Calculated properties

| Crystal | Symmetry | System | Functional | Remark | Result | measured |
|---|---|---|---|---|---|---|
| Ba3CrNb2O9 | P-3m1 | at 300 K | r2SCAN+U | metallic, and in good metals electrons carry most of the heat; the lattice part leaves out scattering by electrons, so may be too high | κ_lat (a axis) 9.5 W m⁻¹ K⁻¹; lattice thermal conductivity along [010] 9.5 W m⁻¹ K⁻¹; lattice thermal conductivity along the c axis 9.6 W m⁻¹ K⁻¹ | - |
| KCuO | I4/mmm | at 300 K | r²SCAN | - | phononic part of the thermal conductivity 2.8 W m⁻¹ K⁻¹; isotopically pure κ_ph 2.8 W m⁻¹ K⁻¹; κ_L at 100 nm grain size 2.1 W m⁻¹ K⁻¹; phonon thermal diffusivity D_ph 1.5 mm²/s; heat capacity at constant volume (C_v) 1.84 MJ/(m³ K); specific-heat-weighted anharmonic phonon linewidth in percent of frequency 2.3 | - |
| α-dysprosium(III) sulfide | - | at 300 K | r²SCAN | - | κ_lat (a axis) 2.0 W m⁻¹ K⁻¹; lattice thermal conductivity along [010] 3.9 W m⁻¹ K⁻¹; lattice thermal conductivity along the c axis 1.7 W m⁻¹ K⁻¹ | - |
| LiCoF4 | P21/c | at 300 K | r2SCAN+U | - | κ_lat (a axis) 2.7 W m⁻¹ K⁻¹; lattice thermal conductivity along [010] 3.5 W m⁻¹ K⁻¹; lattice thermal conductivity along the c axis 4.6 W m⁻¹ K⁻¹ | - |
| YCuMgSe3 | P21/m | at 300 K | r²SCAN | - | phononic part of the thermal conductivity 1.7 W m⁻¹ K⁻¹; isotopically pure κ_ph 1.7 W m⁻¹ K⁻¹; κ_L at 100 nm grain size 1.3 W m⁻¹ K⁻¹; phonon thermal diffusivity D_ph 0.93 mm²/s; heat capacity at constant volume (C_v) 1.84 MJ/(m³ K); specific-heat-weighted anharmonic phonon linewidth in percent of frequency 4.0 | - |
| Fe3TeO8 | P2 | at 300 K | r2SCAN+U | - | κ_lat (a axis) 11 W m⁻¹ K⁻¹; lattice thermal conductivity along [010] 9.2 W m⁻¹ K⁻¹; lattice thermal conductivity along the c axis 13 W m⁻¹ K⁻¹ | - |
| ZnTeO4 | C2/c, No. 15 | at 600 K | r²SCAN | - | κ_lat (a axis) 3.4 W m⁻¹ K⁻¹; lattice thermal conductivity along [010] 2.2 W m⁻¹ K⁻¹; lattice thermal conductivity along the c axis 4.2 W m⁻¹ K⁻¹ | - |
| Ba3ZnTiWO9 | P63mc | at 600 K | r²SCAN | - | κ_lat (a axis) 1.5 W m⁻¹ K⁻¹; lattice thermal conductivity along [010] 1.5 W m⁻¹ K⁻¹; lattice thermal conductivity along the c axis 1.6 W m⁻¹ K⁻¹ | - |
| GaAlN2 | P3m1, No. 156 | at 300 K | r²SCAN | - | κ_lat (a axis) 210 W m⁻¹ K⁻¹; lattice thermal conductivity along [010] 210 W m⁻¹ K⁻¹; lattice thermal conductivity along the c axis 130 W m⁻¹ K⁻¹ | - |
| praseodymium phosphate | P2_1/c, No. 14 | at 300 K | r²SCAN | - | κ_lat (a axis) 4.5 W m⁻¹ K⁻¹; lattice thermal conductivity along [010] 3.6 W m⁻¹ K⁻¹; lattice thermal conductivity along the c axis 4.0 W m⁻¹ K⁻¹ | thermal conductivity 3.4 W/(m K) (polycrystal, 323 K) |
| Mg2CdO3 | Cc, No. 9 | at 300 K | r²SCAN | - | κ_lat (a axis) 18 W m⁻¹ K⁻¹; lattice thermal conductivity along [010] 14 W m⁻¹ K⁻¹; lattice thermal conductivity along the c axis 18 W m⁻¹ K⁻¹ | - |
| Cu2CoO3 | Pmmn | at 300 K | r2SCAN+U | - | phononic part of the thermal conductivity 14 W m⁻¹ K⁻¹; isotopically pure κ_ph 14 W m⁻¹ K⁻¹; κ_L at 100 nm grain size 8.2 W m⁻¹ K⁻¹; phonon thermal diffusivity D_ph 4.3 mm²/s; heat capacity at constant volume (C_v) 3.34 MJ/(m³ K); specific-heat-weighted anharmonic phonon linewidth in percent of frequency 1.7 | - |
| Li3Ni2SbO6 | C2/m, No. 12 | at 300 K | r2SCAN+U | - | κ_lat (a axis) 5.5 W m⁻¹ K⁻¹; lattice thermal conductivity along [010] 5.4 W m⁻¹ K⁻¹; lattice thermal conductivity along the c axis 3.6 W m⁻¹ K⁻¹ | - |
| Tm(SeO3)F | P2_1/c, No. 14 | at 600 K | r²SCAN | - | κ_lat (a axis) 2.0 W m⁻¹ K⁻¹; lattice thermal conductivity along [010] 1.5 W m⁻¹ K⁻¹; lattice thermal conductivity along the c axis 1.5 W m⁻¹ K⁻¹ | - |
| CuZn2MnS4 | I-42m | at 300 K | r²SCAN | metallic, and in good metals electrons carry most of the heat; the lattice part leaves out scattering by electrons, so may be too high | phononic part of the thermal conductivity 15 W m⁻¹ K⁻¹; isotopically pure κ_ph 16 W m⁻¹ K⁻¹; κ_L at 100 nm grain size 6.0 W m⁻¹ K⁻¹; phonon thermal diffusivity D_ph 7.8 mm²/s; heat capacity at constant volume (C_v) 1.95 MJ/(m³ K); specific-heat-weighted anharmonic phonon linewidth in percent of frequency 1.9 | - |
| ZnScCrS4 | Imma, No. 74 | at 600 K | r²SCAN | - | κ_lat (a axis) 5.2 W m⁻¹ K⁻¹; lattice thermal conductivity along [010] 5.4 W m⁻¹ K⁻¹; lattice thermal conductivity along the c axis 5.4 W m⁻¹ K⁻¹ | - |
| zinc monoarsenide | Pbca, No. 61 | at 300 K | r²SCAN | - | κ_lat (a axis) 2.9 W m⁻¹ K⁻¹; lattice thermal conductivity along [010] 3.5 W m⁻¹ K⁻¹; lattice thermal conductivity along the c axis 3.5 W m⁻¹ K⁻¹ | thermal conductivity 2 W/(m K) (295 K, total conductivity measured at 2-400 K) |
| CuNbO3F | P-1, No. 2 | at 300 K | r²SCAN | - | phononic part of the thermal conductivity 7.3 W m⁻¹ K⁻¹; isotopically pure κ_ph 7.3 W m⁻¹ K⁻¹; κ_L at 100 nm grain size 5.1 W m⁻¹ K⁻¹; phonon thermal diffusivity D_ph 2.8 mm²/s; heat capacity at constant volume (C_v) 2.57 MJ/(m³ K); specific-heat-weighted anharmonic phonon linewidth in percent of frequency 2.0 | - |
| MgMnGe2O6 | C2/c | at 600 K | r2SCAN+U | - | κ_lat (a axis) 3.4 W m⁻¹ K⁻¹; lattice thermal conductivity along [010] 3.0 W m⁻¹ K⁻¹; lattice thermal conductivity along the c axis 4.7 W m⁻¹ K⁻¹ | - |
| Ba3Fe2TeO9 | P6_3mc, No. 186 | at 300 K | r2SCAN+U | - | κ_lat (a axis) 2.6 W m⁻¹ K⁻¹; lattice thermal conductivity along [010] 2.6 W m⁻¹ K⁻¹; lattice thermal conductivity along the c axis 2.6 W m⁻¹ K⁻¹ | - |
| K3GeO3(NH2) | P-1, No. 2 | at 300 K | r²SCAN | - | κ_lat (a axis) 1.5 W m⁻¹ K⁻¹; lattice thermal conductivity along [010] 1.6 W m⁻¹ K⁻¹; lattice thermal conductivity along the c axis 1.4 W m⁻¹ K⁻¹ | - |
| Ba2LaCu5S6 | C2/m | at 300 K | r²SCAN | - | phononic part of the thermal conductivity 1.1 W m⁻¹ K⁻¹; isotopically pure κ_ph 1.1 W m⁻¹ K⁻¹; κ_L at 100 nm grain size 0.91 W m⁻¹ K⁻¹; phonon thermal diffusivity D_ph 0.61 mm²/s; heat capacity at constant volume (C_v) 1.87 MJ/(m³ K); specific-heat-weighted anharmonic phonon linewidth in percent of frequency 6.1 | - |
| CaAlAsO | P6_3mc, No. 186 | at 300 K | r²SCAN | - | phononic part of the thermal conductivity 9.4 W m⁻¹ K⁻¹; isotopically pure κ_ph 9.5 W m⁻¹ K⁻¹; κ_L at 100 nm grain size 6.2 W m⁻¹ K⁻¹; phonon thermal diffusivity D_ph 5.0 mm²/s; heat capacity at constant volume (C_v) 1.89 MJ/(m³ K); specific-heat-weighted anharmonic phonon linewidth in percent of frequency 1.2 | - |
| potassium strontium vanadate | P2_12_12_1, No. 19 | at 300 K | r²SCAN | - | κ_lat (a axis) 1.5 W m⁻¹ K⁻¹; lattice thermal conductivity along [010] 1.7 W m⁻¹ K⁻¹; lattice thermal conductivity along the c axis 1.4 W m⁻¹ K⁻¹ | - |